DFT results

## CrB-type YSi in Cmcm
SevenNet-0 (machine-learned potential) results
cell volume per atom: 21.8 Å³/atom

## lead zinc telluride (PbZnTe2), two-dimensional crystal, isotropic in-plane strain of -0.5%
PBE0@PBE results
remark: doubtful
ionization potential (IP): 6.17 eV

## ordered Mg0.25Zn0.75S0.75Te0.25 in P3m1
PBEsol results
m_e*: 0.15 mₑ

## Li3AgB4C4 in P2/m
PET-MAD-S 1.6 (machine-learned potential) results
remark: without LO-TO splitting
ω_max(Γ): 1038 cm^-1

## Ga4B3P7 in Cm, under uniaxial strain of +3% in the [001] direction, other dimensions fixed
PBEsol results
m_e*: 0.32 mₑ

## Hf5SiN8 in R-3m
MACE-MPA-0+D3(BJ) (machine-learned potential) results
remark: without LO-TO splitting
ω_max(Γ): 746 cm^-1

## InGa3As2Sb2 in Pm, -1% biaxial strain in the (001) plane
PBE results
cell volume per atom: 28.1 Å³/atom

## barium cerium copper oxide (Ba2CeCu3O7) in Pmmm
PBEsol results
DOS near E_F (about ±0.4 eV): 0.334 states/eV per atom

## lithium cobalt fluoride (LiCoF4) in P21/c, -2% strain applied along the [010] axis
PBE results
max. atomic spin moment m_s: 3.014 Bohr magnetons
E_strain: 0.872 meV/atom
uniaxial stress (tension positive): -0.930 GPa
experimental value: unstrained LiCoF4 (P21/c): ordered moment = 3.62 μB (for Co, 2 K, neutron powder diffraction)

## sodium rhenium sulfide (NaReS4) in I41/amd
SCAN results
m_e*: 0.65 mₑ

## rubidium zinc arsenide (RbZn4As3) in P4/mmm, +1.5% (001) biaxial strain
PBE results
unit-cell edge length a: 4.279 angstrom
unit cell dimension c: 10.36 angstrom
volumetric mass density: 5.005 g cm⁻³
average nearest-neighbor distance ⟨d_NN⟩: 2.704 angstrom
minimum distance from Zn to its nearest neighbors: 2.534 angstrom
distance from zinc to the furthest atom in its first coordination sphere: 2.683 angstrom
experimental value: unstrained RbZn4As3 (P4/mmm): a = 4.171, c = 10.355 Å (200 K, diffraction)

## hafnium niobium oxide (Hf3NbO8) in P-4m2, -0.8% (110) biaxial strain
PET-MAD-S 1.6 (machine-learned potential) results
cell volume per atom: 10.8 Å³/atom

## SrPI in I4mm
MACE-MPA-0 (machine-learned potential) results
remark: without LO-TO splitting
ω_max(Γ): 402 cm^-1

## strontium lead tin oxide (Sr2PbSnO6) in I4/m
LDA results
cell volume per atom: 13.8 Å³/atom

## TiSnSi8C10 in R3m
PBEsol results
formation enthalpy: -0.06 eV per atom

## cobalt monoselenide in P63/mmc, +0.5% strain applied along the [0001] axis
CHGNet 0.3.0 (machine-learned potential) results
remark: doubtful: it relaxed to a cell whose proportions differ from the given one's by over 8%
cell volume per atom: 14.3 Å³/atom
experimental value: unstrained CoSe (P63/mmc): volume = 15.12 Å³/atom (diffraction)

## ordered Hf0.75Zr0.25S2 in C2/m, under uniaxial strain of +1.6% in the [001] direction, other dimensions fixed
PBE+D3(BJ) results
average nearest-neighbor distance ⟨d_NN⟩: 2.547 angstrom
minimum distance from S to its nearest neighbors: 2.544 angstrom
distance from sulfur to the furthest atom in its first coordination sphere: 2.571 angstrom

## Ca4Co3BC4 in C2/m
PBE results
cell volume per atom: 16.1 Å³/atom

## L10 NiCu
PBEsol results
cell volume per atom: 10.8 Å³/atom

## molybdenum chromium antimonide (MoCrSb4) in P2/m, -0.5% (001) biaxial strain
PBEsol results
DOS near E_F (about ±0.4 eV): 0.803 states/eV per atom
max. atomic spin moment m_s: 2.525 Bohr magnetons
E_strain: 0.626 meV/atom
mean biaxial stress (tension positive): -0.770 GPa

## TiTaNb2Co4 intermetallic in Amm2, +0.8% strain applied along the [001] axis
PBEsol results
unit-cell edge length a: 4.130 angstrom
unit-cell parameter b: 6.520 angstrom
unit cell dimension c: 7.951 angstrom
volumetric mass density: 10.09 g cm⁻³
average nearest-neighbor distance ⟨d_NN⟩: 2.518 angstrom
minimum distance from Ti to its nearest neighbors: 2.492 angstrom

## Ge2HfN4 in Pm
PBEsol results
unit-cell edge length a: 8.106 angstrom
unit-cell parameter b: 3.198 angstrom
unit cell dimension c: 8.305 angstrom
volumetric mass density: 6.521 g cm⁻³
average nearest-neighbor distance ⟨d_NN⟩: 1.877 angstrom
angle between the a and c axes of the conventional cell: 116.1 °

## KNaZn2F6 in Fm-3m, at 9 GPa
PBE results
cell volume per atom: 12.4 Å³/atom

## HfZrO4 in P-4m2, +1.2% biaxial strain in the (001) plane
r²SCAN results
E_strain: 5.630 meV/atom
mean biaxial stress (tension positive): 6.995 GPa

## Li2Cu2TeO6 in C2/m
PBEsol results
net magnetic moment μ: 0.00 μB/atom

## platinum ditelluride, two-dimensional crystal, uniaxial Δa/a_0 = +2.25%, with a the shortest lattice vector
r²SCAN results
electron affinity (EA): 4.09 eV

## InGaP2 in P3m1, +4.5% biaxial strain in the (0001) plane, other dimensions held
PBE results
average nearest-neighbor distance ⟨d_NN⟩: 2.507 angstrom
minimum distance from In to its nearest neighbors: 2.598 angstrom
distance from indium to the furthest atom in its first coordination sphere: 2.620 angstrom

## scandium indium aluminum nitride (ScInAlN3) in Imm2, -1.5% strain applied along the [001] axis
PBE results
E_strain: 2.729 meV/atom
uniaxial stress (tension positive): -5.183 GPa

## zirconium platinum silicide (ZrPt3Si4) in Pm, +3% (001) biaxial strain
SevenNet-l3i5 (machine-learned potential) results
E_strain: 10.37 meV/atom
mean biaxial stress (tension positive): 3.047 GPa

## lead hafnium oxide in P4mm
PBEsol results
remark: without LO-TO splitting
ω_max(Γ): 568 cm^-1

## rhombohedral barium titanium oxide, -1.6% strain applied along the [0001] axis
PBEsol results
remark: doubtful
directionally averaged hole effective mass (harmonic mean): 1.216 mₑ

## NiCuSn8 intermetallic in C222
PBEsol results
formation enthalpy: -0.10 eV per atom